DFT results

GaAgPH (P3m1) by RPA@r2SCAN -> formation energy per atom 0.11 eV/atom
Ge2S3 (R-3), under uniaxial strain of -1% in the [0001] direction by rVV10 (remark: without LO-TO splitting) -> highest optical phonon frequency at Γ 274 cm⁻¹
MoTiCAs (P-6m2), in the unit cell of TiNbCAs by PBEsol -> calculated band gap Eg 0.00 eV
AgAl5 (Pmmm) by WC -> calculated band gap Eg 0.00 eV
spinel silicon nitride by PBEsol (remark: without LO-TO splitting) -> highest optical phonon frequency at Γ 954 cm⁻¹; vs measured: Si3N4 (P63/m): highest zone-centre phonon 1047 cm⁻¹ (Raman)
Ag2NiGeS4 (I-4) by r2SCAN+rVV10 (remark: doubtful: it includes the strain energy of another functional's geometry) -> formation energy per atom -0.35 eV/atom
SbBr3 (P-1), at 4 GPa by rVV10 -> mean atomic volume 29.2 Å3/atom; vs measured: SbBr3 (P212121) at ambient pressure: volume 34.39 Å³/atom (diffraction)
Nb5TaAs2P4 (Imm2) by r2SCAN+SOC -> mean atomic volume 16.5 Å3/atom
Al3NiRu2 (P-3m1) by HSE06 (remark: without LO-TO splitting) -> highest optical phonon frequency at Γ 361 cm⁻¹
ScCsTe2 (P63/mmc) by PET-MAD-S 1.6 (machine-learned potential) (remark: without LO-TO splitting) -> highest optical phonon frequency at Γ 251 cm⁻¹
BiMgRb (P4/nmm), biaxially strained by -2.25% in the (110) plane by mBEEF -> mean atomic volume 35.1 Å3/atom
CuIr2Ag (P4/mmm), in the unit cell of RuIr2Cu by PBEsol -> ab-plane ρ × λ 4.337 10⁻¹⁶ Ω m², out-of-plane (c-axis) ρλ product 6.070 10⁻¹⁶ Ω m²